W2Mo2S7Se in Pm, -2% uniaxial strain along [010]
functional: GFN1-xTB (tight binding)
remark: doubtful
average electron effective mass: 0.92 m₀

AgAlHf2O6 in P4/mmm, No. 123
functional: PBE
cell volume per atom: 13.3 Å³ per atom

tetragonal Cs$_{3}$NbO$_{8}$ in I-42m
functional: PBE
crystallographic density D$_{x}$: 4.269 g cm⁻³
average distance from each atom to its closest neighbor: 1.926 Å
a: 7.511 Å
lattice constant c: 8.544 Å
average distance from the Cs site to its first coordination shell: 3.281 Å
lab value: a = 7.395 Å (powder X-ray diffraction)

trigonal S in P3$_{1}$21
functional: PBE
incompressibility: 6 GPa
lab value: S (orthorhombic, Fddd): bulk modulus 7.7 GPa

trigonal TiMo$_{3}$Fe$_{8}$ in P3m1
functional: LDA
near-Fermi-level density of states (DOS, window half-width ≈ 0.4 eV): 1.382 states/eV per atom

trigonal YAl$_{2}$Si$_{2}$ in P-3m1, -1.2% uniaxial strain along [1-100]
functional: PW91
near-Fermi-level density of states (DOS, window half-width ≈ 0.2 eV): 0.337 states/eV per atom

tetragonal Cd$_{2}$SO in P4/mmm, -0.5% biaxial strain in the (110) plane
functional: PBEsol
near-Fermi-level density of states (DOS, window half-width ≈ 0.2 eV): 0.012 states/eV per atom
strain energy E$_{s}$: 0.474 meV atom⁻¹
average of the two in-plane principal stresses (tension taken as positive): -0.936 GPa

CaCu3Ru4O12 in Im-3
functional: MACE-MPA-0 (machine-learned potential)
heat of formation: -1.21 eV atom⁻¹